Calculated properties

According to r2SCAN+SOC, Ta2NbTiN4 (P3m1, No. 156) (+1% equibiaxial strain in (0001)) has a mean density of states in a window of roughly ±0.4 eV centred on EF of 0.302 states/eV per atom.
At the DFT (PBEsol) level, MnNiF4 (Cmmm) (remark: doubtful) shows an average electron effective mass of 2.38 m₀.
At the DFT (PBE) level, magnesium tin nitride (MgSnN2) (P3m1, No. 156) (using the MgGeN2 cell parameters) shows a mean nearest-neighbour distance of 1.971 angstrom and a mean radius of the first coordination shell around the tin site of 1.953 angstrom.
At the DFT-LDA level, B3Sb2As (Imm2, No. 44) (+1.5% equibiaxial strain in (001)) shows a mh* (harmonic average over directions) of 0.232 m₀, an E_strain of 5.506 meV per atom and a mean in-plane stress σ∥ (positive = tensile) of 3.597 GPa.
According to MACE-MPA-0 (machine-learned potential), CsCl-type rubidium iodide has a V/N of 45.1 A^3/atom. In the lab, RbI (Fm-3m) shows a volume of 49.47 Å³/atom (diffraction).
According to DFT (PBEsol), CdVO3 (Cmcm, No. 63) has a formation enthalpy of -1.89 eV atom⁻¹.
At the PW91 level, Ga3AlAs4 (Cm) (-4.5% biaxial strain in the (010) plane) shows a calculated Eg^dir of 0.369 eV. When Ga0.75Al0.25As (alloy, F-43m) is measured, the band gap is 1.81 eV (film, 300 K, direct, reflectivity).
At the DFT (PBEsol) level, ordered Mg0.5Hg0.5S (P-4m2, No. 115) (using the CdHgS2 cell parameters) shows a mean nearest-neighbour distance of 2.515 angstrom and a mean bond length between the Mg site and its 4 nearest neighbours of 2.492 angstrom.
At the DFT (PBE) level, MgFeCr4O8 (Imm2, No. 44) (under uniaxial strain of -1.5% in the [100] direction) shows a unit cell dimension a of 5.881 angstrom, a lattice constant b of 5.993 angstrom, a lattice constant c of 8.343 angstrom, a density of 4.699 g cm⁻³, a mean nearest-neighbour distance of 1.981 angstrom and a d_min(Fe–first shell) of 1.969 angstrom.
According to SevenNet-l3i5 (machine-learned potential), Sc2In3AlN6 (Pm, No. 6) has a Hill shear modulus of 77.82 GPa, a Hill Young's modulus EH of 203.8 GPa, a Poisson's ratio (Voigt–Reuss–Hill average) of 0.309, an aggregate compressional wave velocity VP of 6.663 km s⁻¹, an isotropic aggregate VS of 3.502 km s⁻¹ and a Debye temperature (elastic) of 510.8 K.
At the PET-OMAD-S (machine-learned potential) level, ordered Hf0.5Zr0.5C (P4/mmm, No. 123) (under uniaxial strain of -1.5% in the [100] direction) (remark: without LO-TO splitting) shows a highest phonon wavenumber at q = 0 (without LO–TO splitting) of 546 cm^-1.
According to PET-OMat-S (machine-learned potential), oldhamite (calcium sulfide) (-1.2% equibiaxial strain in (111)) has an E_strain of 2.481 meV per atom and a mean in-plane stress σ∥ (positive = tensile) of -1.433 GPa.
According to MS2, Ni2Ga (P6_3/mmc, No. 194) (remark: doubtful) has a mean density of states in a window of roughly ±0.2 eV centred on EF of 0.516 states/eV per atom.
According to PET-OMat-S (machine-learned potential), ScCo6Ge6 (P6/mmm, No. 191) has a formation enthalpy of -0.35 eV atom⁻¹.
At the EAM (force field) level, W4Ag (I4/mmm, No. 139) shows a bulk elastic modulus of 258 GPa.
According to AM05, CuMnCl4 (Cmmm, No. 65) (remark: doubtful: it relaxed to a cell whose proportions differ from the given one's by over 8%) has a formation enthalpy of -0.71 eV atom⁻¹.
According to HSE06@PBE, silica (SiO2) (R32, No. 155) has a calculated Eg^dir of 7.384 eV. In experiments on SiO2 (P42/mnm), the optical gap is 8.75 eV (single crystal, 290 K, optical absorption threshold).
According to r2SCAN meta-GGA, PbCd2SeTe2 (Imm2, No. 44) (P = 6 GPa) has a V/N of 32.5 A^3/atom.
According to r2SCAN meta-GGA, CaGa2 (P63/mmc) has a V/N of 21.0 A^3/atom.
At the PBE+D3(BJ) level, ScNbTe4 (P-6m2, No. 187) shows a V/N of 27.0 A^3/atom.
According to revTPSS, LiPtF6 (R-3, No. 148) has a V/N of 12.7 A^3/atom.
At the DFT (PBEsol) level, ordered HgSe0.5Te0.5 (P3m1, No. 156) (under uniaxial strain of +2% in the [11-20] direction) shows an E_strain of 1.350 meV per atom and a uniaxial stress σ (positive in tension) of 0.693 GPa.
At the DFT (PBEsol) level, anatase TiO2 (I41/amd) shows a Hill shear modulus of 57.65 GPa, a Hill Young's modulus EH of 157.2 GPa, a C11 of 359.7 GPa, a C12 of 154.3 GPa and a C13 of 149.5 GPa. Measurements on TiO2 (rutile, P42/mnm) find a shear modulus of 113.1 GPa. Measurements on TiO2 (tetragonal) find a Young's modulus of 283 GPa.
According to DFT (PBE), MnHfO3 (R3c, No. 161) (remark: not the ground state) has a V/N of 12.3 A^3/atom.